DFT results

Calculations on Cd3S2Se in P-3m1, trigonal with r2SCAN yield an elastic constant C33 of 124.7 GPa, an elastic constant C44 of 38.04 GPa, a Poisson's ratio (Hill average) of 0.296, a longitudinal speed of sound in a polycrystal of 4.496 km/s, a transverse speed of sound in a polycrystal of 2.419 km/s and an elastic Debye temperature of 290.7 K.
Calculations on Be in P6_3/mmc, hexagonal with r2SCAN yield an elastic constant C33 of 397.3 GPa, an elastic constant C44 of 176.5 GPa, a Poisson's ratio (Hill average) of 0.042, a longitudinal speed of sound in a polycrystal of 13.48 km/s, a transverse speed of sound in a polycrystal of 9.317 km/s and an elastic Debye temperature of 1514 K. In the lab, it shows a C33 of 336.4 GPa (single crystal, 298 K, adiabatic), a C44 of 162.5 GPa (single crystal, 298 K, adiabatic), a Poisson's ratio of 0.05 (isotropic), a longitudinal speed of sound of 12800 m/s (293 K), a transverse speed of sound of 8880 m/s (293 K) and a Debye temperature of 1460 K.
Calculations on AlB2-type TiB2 with rev-vdW-DF2 yield an elastic constant C33 of 457.3 GPa, an elastic constant C44 of 261.6 GPa, a Poisson's ratio (Hill average) of 0.121, a longitudinal speed of sound in a polycrystal of 11.53 km/s, a transverse speed of sound in a polycrystal of 7.569 km/s and an elastic Debye temperature of 1209 K. Measurements on it find a C33 of 440 GPa (single crystal), a C44 of 250 GPa (hexagonal, single crystal, 298 K), a Poisson's ratio of 0.11 (AlB2 type), a longitudinal speed of sound of 10.79 km/s (ceramic, sample density 4.36 g/cm3), a transverse speed of sound of 7.32 km/s (ceramic, density 4.48 g/cm3) and a Debye temperature of 1217 K (from elastic constants, resonant ultrasound spectroscopy).
With PBE, we obtain for Al2AsSb in P-4m2, tetragonal an elastic constant C33 of 88.88 GPa and an elastic constant C44 of 43.12 GPa.
Calculations on Zn2SSe in R3m, rhombohedral with PBEsol yield an elastic constant C33 of 129.4 GPa, an elastic constant C44 of 27.23 GPa, a Poisson's ratio (Hill average) of 0.308, a longitudinal speed of sound in a polycrystal of 4.842 km/s, a transverse speed of sound in a polycrystal of 2.552 km/s and an elastic Debye temperature of 308.9 K.
Calculations on ZrSe2 in P-3m1, trigonal with rev-vdW-DF2 yield an elastic constant C33 of 39.51 GPa, an elastic constant C44 of 11.71 GPa and a Poisson's ratio (Hill average) of 0.217.
Calculations on Cd5SeTe4 in I4/mmm, tetragonal with rev-vdW-DF2 yield an elastic constant C33 of 89.18 GPa, an elastic constant C44 of 17.74 GPa, a Poisson's ratio (Hill average) of 0.309, a longitudinal speed of sound in a polycrystal of 3.430 km/s, a transverse speed of sound in a polycrystal of 1.804 km/s and an elastic Debye temperature of 198.3 K.
Calculations on HfZrGe2O8 in P-4m2, tetragonal with PBEsol yield an elastic constant C33 of 260.1 GPa, an elastic constant C44 of 42.19 GPa, a Poisson's ratio (Hill average) of 0.358, a longitudinal speed of sound in a polycrystal of 6.547 km/s, a transverse speed of sound in a polycrystal of 3.078 km/s and an elastic Debye temperature of 446.3 K.
With LDA, we obtain for BP in P-6m2, hexagonal an elastic constant C33 of 25.43 GPa, an elastic constant C44 of 7.13 GPa and a Poisson's ratio (Hill average) of 0.233. In experiments on BP (F-43m), the Poisson's ratio is 0.19.
With r2SCAN, we obtain for SiGe in P-6m2, hexagonal an elastic constant C33 of 205.1 GPa, an elastic constant C44 of 49.63 GPa, a Poisson's ratio (Hill average) of 0.200, a Vickers hardness (empirical estimate) of 9.519 GPa, a longitudinal speed of sound in a polycrystal of 6.549 km/s and a transverse speed of sound in a polycrystal of 4.009 km/s.
With PBEsol, we obtain for GeSi2 in P-3m1, trigonal an elastic constant C33 of 179.4 GPa and an elastic constant C44 of 53.07 GPa.
Calculations on SnSi3 in P-4m2, tetragonal with r2SCAN yield an elastic constant C33 of 132.6 GPa and an elastic constant C44 of 62.78 GPa.
Calculations on rorisite (CaFCl) with PBEsol yield an elastic constant C33 of 71.27 GPa, an elastic constant C44 of 34.03 GPa, a Poisson's ratio (Hill average) of 0.286, a longitudinal speed of sound in a polycrystal of 5.637 km/s, a transverse speed of sound in a polycrystal of 3.086 km/s and an elastic Debye temperature of 400.8 K.
Calculations on ScInN2 in P4/mmm with PBEsol yield an elastic constant C33 of 310.5 GPa and an elastic constant C44 of 129.1 GPa.
Calculations on alpha-Ti3AlC2 with PBEsol yield an elastic constant C33 of 310.9 GPa, an elastic constant C44 of 127.6 GPa, a Poisson's ratio (Hill average) of 0.182, a longitudinal speed of sound in a polycrystal of 8.968 km/s, a transverse speed of sound in a polycrystal of 5.589 km/s and an elastic Debye temperature of 791.6 K. When it is measured, the Poisson's ratio is 0.2, the longitudinal speed of sound is 8880 m/s (312 MAX phase), the transverse speed of sound is 5.44 km/s (polycrystal, ultrasonic pulse-echo) and the Debye temperature is 765 K (312 MAX phase, calorimetric).
Calculations on Sc6GaTe2 in P-62m, hexagonal with PBEsol yield an elastic constant C33 of 111.2 GPa, an elastic constant C44 of 58.16 GPa, a Poisson's ratio (Hill average) of 0.248, a longitudinal speed of sound in a polycrystal of 5.240 km/s, a transverse speed of sound in a polycrystal of 3.031 km/s and an elastic Debye temperature of 359.1 K.
With LDA, we obtain for GaAlP2 in P-4m2, tetragonal an elastic constant C33 of 136.2 GPa, an elastic constant C44 of 63.79 GPa, a Poisson's ratio (Hill average) of 0.269, a Vickers hardness (empirical estimate) of 7.521 GPa, a longitudinal speed of sound in a polycrystal of 6.934 km/s and a transverse speed of sound in a polycrystal of 3.898 km/s.
With PBEsol, we obtain for MgCdS2 in P3m1, trigonal an elastic constant C33 of 82.12 GPa and an elastic constant C44 of 14.75 GPa.
Calculations on tetragonal GeS2 in I-42d with PBE+D3(BJ) yield an elastic constant C33 of 50.18 GPa and an elastic constant C44 of 32.25 GPa.
Calculations on In2GaAl3N6 in P3m1, trigonal with LDA yield an elastic constant C33 of 533.6 GPa, an elastic constant C44 of 137.4 GPa, a Poisson's ratio (Hill average) of 0.236, a longitudinal speed of sound in a polycrystal of 8.157 km/s, a transverse speed of sound in a polycrystal of 4.795 km/s and an elastic Debye temperature of 742.5 K.
Calculations on hexagonal-diamond Ge in P6_3/mmc, hexagonal (started as lonsdaleite) with PBEsol (remark: doubtful) yield an elastic constant C33 of 145.0 GPa.
With PBE, we obtain for LiZnBiS4 in I-4, tetragonal (at 0.5 GPa) an elastic constant C33 of 39.74 GPa, an elastic constant C44 of 18.90 GPa, a Poisson's ratio (Hill average) of 0.281, a longitudinal speed of sound in a polycrystal of 3.088 km/s, a transverse speed of sound in a polycrystal of 1.705 km/s and an elastic Debye temperature of 194.5 K.
With PBEsol, we obtain for Mo2TiN3 in P-6m2 an elastic constant C33 of 731.2 GPa, an elastic constant C44 of 189.1 GPa, a Poisson's ratio (Hill average) of 0.244, a longitudinal speed of sound in a polycrystal of 8.900 km/s, a transverse speed of sound in a polycrystal of 5.177 km/s and an elastic Debye temperature of 799.5 K.
Calculations on hcp Rh in P6_3/mmc, hexagonal with PBE yield an elastic constant C33 of 429.9 GPa, an elastic constant C44 of 72.23 GPa, a Poisson's ratio (Hill average) of 0.322, a longitudinal speed of sound in a polycrystal of 5.681 km/s, a transverse speed of sound in a polycrystal of 2.914 km/s and an elastic Debye temperature of 401.3 K. As measured, Rh (Fm-3m) has a Poisson's ratio of 0.26 (polycrystal, 295 K), a longitudinal speed of sound of 6190 m/s and a transverse speed of sound of 3.64 km/s (polycrystal). As measured, Rh (phase not stated) has a Debye temperature of 480 K (mostly from low-temperature calorimetry).
Calculations on wurtzite AlSb with PBEsol yield an elastic constant C33 of 110.9 GPa and an elastic constant C44 of 22.81 GPa.
Calculations on K3IBr2 in P-3m1, trigonal with LDA yield an elastic constant C33 of 24.58 GPa and an elastic constant C44 of 15.49 GPa.
Calculations on Mg2SnGeO6 in R3, rhombohedral with PBEsol yield an elastic constant C33 of 246.4 GPa, an elastic constant C44 of 75.43 GPa, a Poisson's ratio (Hill average) of 0.270, a longitudinal speed of sound in a polycrystal of 7.208 km/s, a transverse speed of sound in a polycrystal of 4.045 km/s and an elastic Debye temperature of 611.3 K.
With PBE, we obtain for In2GaAlP4 in P3m1 an elastic constant C33 of 146.0 GPa and an elastic constant C44 of 30.75 GPa.
Calculations on Zn4GeSiO8 in I-4, tetragonal with PBE yield an elastic constant C33 of 160.5 GPa, an elastic constant C44 of 60.71 GPa, a Poisson's ratio (Hill average) of 0.346, a longitudinal speed of sound in a polycrystal of 6.120 km/s, a transverse speed of sound in a polycrystal of 2.969 km/s and an elastic Debye temperature of 431.9 K.
With optB88-vdW, we obtain for LiMgSb in P4/nmm an elastic constant C33 of 65.49 GPa and an elastic constant C44 of 31.72 GPa.
With PBEsol, we obtain for Cs2ThF6 in P-62m, hexagonal an elastic constant C33 of 114.3 GPa, an elastic constant C44 of 12.70 GPa, a Poisson's ratio (Hill average) of 0.326, a longitudinal speed of sound in a polycrystal of 3.356 km/s, a transverse speed of sound in a polycrystal of 1.705 km/s and an elastic Debye temperature of 213.6 K.
Calculations on ThBiTe in P4/nmm with r2SCAN yield an elastic constant C33 of 122.3 GPa, an elastic constant C44 of 30.44 GPa, a Poisson's ratio (Hill average) of 0.312, a longitudinal speed of sound in a polycrystal of 3.317 km/s, a transverse speed of sound in a polycrystal of 1.735 km/s and an elastic Debye temperature of 182.9 K.